| crystal | symmetry | case | functional | remark | theoretical E_gap [eV] | measured |
|---|---|---|---|---|---|---|
| TaCoCuAl | #216 | - | mBEEF | doubtful: the gap is so narrow that the bands may be crossed or inverted | 0.10 | - |
| BaPdSnSi2 | I4mm | +1.5% shear strain between [001] and [110] | HSE06 | - | 0.00 | - |
| HfZr3Se6Te2 | #156 | - | HSE06+D3(BJ) | - | 0.00 | - |
| CsLiPdH2 | #107 | - | HISS | - | 0.64 | - |
| KSrAs | #216 | on the lattice of KSrP | HSE06 | - | 1.86 | - |
| ScSH | #187 | - | HSE06 | - | 1.71 | - |
| wurtzite-stannite Cu2CdSiSe4 | - | +6.75% shear strain between [100] and [001] | SCAN0 | - | 2.38 | - |
| Sc4RuCo | #97 | - | HSE03 | - | 0.00 | - |
| zinc metagermanate | #38 | +1.6% uniaxial strain along [010] | PBEsol | - | 1.36 | - |
| CaGeO | #129 | - | PBEsol | - | 0.00 | - |
| Al4NP3 | #38 | +0.75% biaxial strain in the (001) plane | WC | - | 0.00 | - |
| SbS2 | #12 | - | r²SCAN+D3(BJ) | - | 0.94 | - |
| NbAlCo4 | F-43m | - | LDA | - | 0.00 | - |
| KRhSe2 | R-3m | - | DD-r²SCANH | - | 1.57 | - |
| BaCu3O4 | #65 | +3% uniaxial strain along [001] | sX-LDA | doubtful | 2.92 | - |
| InAl3AsSb3 | #160 | on the lattice of GaAl3AsSb3 | evGW@r²SCAN | - | 0.81 | - |
| LuInB2O6 | #148 | - | rSCAN | - | 4.46 | - |
| TiNbC | #109 | on the lattice of TiVC | PBEsol | - | 0.00 | - |
| Pt3Ru3GeSi2 | #189 | - | HSE03+SOC | - | 0.00 | - |
| SrMg2Ti2O7 | #44 | -3% uniaxial strain along [100] | HSE06 | - | 3.91 | - |
| RuCu3 | #221 | - | HSE06 | - | 0.00 | - |
| zinc blende SiGe | #216 | - | LDA | - | 0.44 | Si0.5Ge0.5 (alloy, amorphous): optical gap = 1.43 eV (film, hydrogenated a-Si,Ge:H, about 50 at.% Ge, magnetron sputtered, Tauc plot) |
| V3B2 | P4/mbm | - | HISS | - | 0.00 | band gap = 0 eV (metallic, no gap) |
| NaLiTa2S4 | P-3m1 | -1.5% biaxial strain in the (0001) plane | mBEEF | - | 0.91 | - |
| CuMgAs | P63mc | - | LDA | - | 0.00 | - |
| Ga3P2As | P3m1 | on the lattice of Al3P2As | HSE06 | - | 2.08 | - |
| Ba2CN2Cl2 | #12 | - | HSE06 | - | 5.16 | - |
| Ca4TaNbP6 | #5 | - | optB88-vdW | - | 0.00 | - |
| Pt3Si | #140 | - | HSE06 | - | 0.00 | - |
| In4Al3P6As | #160 | - | r²SCAN+D3(BJ)-ATM | - | 1.46 | - |
| InCu | Pmma | - | PBEsol+SOC | - | 0.00 | - |
| Si | P21/m | - | HSE06 | - | 0.81 | Si (diamond cubic, Fd-3m): band gap = 1.12 eV (300 K, absorptance spectroscopy with Tauc analysis) |